formula; symmetry; system; experiment; functional; remark; calculated bandgap [eV]
rhombohedral MgB2GeO6; R-3; under +3% shear between [1-100] and [0001]; -; evGW0@r2SCAN; -; 7.93
tetragonal K2TeCl4I2; I4/m; -; -; sX-LDA; -; 2.14
monoclinic HgPbSSe; P2/m; -; -; hybrid DFT (HSE06); -; 1.66
orthorhombic NOCl; Pnma; P = 3 GPa; -; r2SCANh; doubtful: the step to a band edge, which was taken from another method's bands, may not hold here; 2.61
tetragonal Hf3Te; I-4; -; -; hybrid DFT (HSE06); -; 0.00
rhombohedral Cs4CdIn2Cl12; R-3m; -; -; hybrid DFT (HSE06); -; 3.21
triclinic Cu2C3S3; P-1; -; -; BEEF-vdW; -; 0.00
rhombohedral NbS2; R-3m; (0001) biaxial strain, ε = +2.4%; unstrained NbS2 (P63/mmc): band gap 0 eV (a metal, no gap); HSE12s; -; 0.00
PdPtGe; P63mc; +2.4% biaxial strain in the (0001) plane; -; SCAN; -; 0.00
tetragonal Bi4Ti3O12; -; -; Bi4Ti3O12 (phase not stated): band gap 3.1 eV; GW (G0W0 from PBEsol); -; 2.24
rhombohedral In6AlSb7; R3m; -; -; evGW@r2SCAN; doubtful: differences from other cells or methods may come from unequal k-meshes, smearings or other settings; 0.66
tetragonal Ba2TiSnO6; P4/mmm; uniaxial strain ε = +1.5% along [001]; -; DFT-PBEsol; -; 1.84
monoclinic WAlO4; C2/m; -; -; LC-ωPBE; -; 7.82
orthorhombic Ca2GeP2; Cmc21; -; -; DFT (r2SCAN); -; 0.38
TaMo2B2; P4/mbm; +2.4% biaxial strain in the (001) plane, other dimensions held; -; DFT-PBEsol; -; 0.00
hexagonal SrPdCu4; P-6m2; (0001) biaxial strain, ε = +1.5%; -; hybrid DFT (HSE06); -; 0.00
hexagonal TaAg5; P-62m; -; -; hybrid DFT (HSE06); -; 0.00
cubic LiMgCoPb; F-43m; with the lattice vectors of LiMgPtPb; -; LDA+SOC; -; 0.00
V6O; P-31m; on the lattice of Fe6O; -; hybrid DFT (HSE06); -; 0.00
monoclinic AgCdAlTe3; Cm; (001) biaxial strain, ε = +1.6%; -; DFT (r2SCAN); -; 0.87
hexagonal CuCN; P6mm; -; -; DFT-PBEsol; -; 0.84
tetragonal AuCu2GaS4; I-42m; (001) biaxial strain, ε = -2%; -; hybrid DFT (HSE06); -; 0.00
Ni3Si; Fm-3m; -; Ni3Si (Pm-3m): band gap 0 eV (metallic, no gap); hybrid DFT (HSE06); -; 0.00
hexagonal ScTaPt4Ga2; P-6m2; P = 6 GPa; -; DFT (LDA); -; 0.00
KAsO3; Immm; -; -; mBEEF; -; 3.87
Fe3N2; I4/mmm; no spin; -; vdW-DF; -; 0.00
LuYAsSb; R3m; -; -; hybrid DFT (HSE06); -; 0.00
trigonal Fe2Co3; P3m1; uniaxial strain ε = -2% along [0001]; -; DFT (r2SCAN); -; 0.00
hexagonal ScPdSn; P-62m; uniaxial strain ε = -2% along [0001]; -; v2-sregTM; -; 0.00
trigonal U2PN2; P-3m1; -; -; hybrid DFT (HSE06); -; 0.00
tetragonal Sc5Pt4Li; P4/mmm; (001) biaxial strain, ε = -2.4%; -; vdW-DF2; -; 0.00
Pb3GeS2Se2; Cmmm; -; -; HSE12; -; 0.65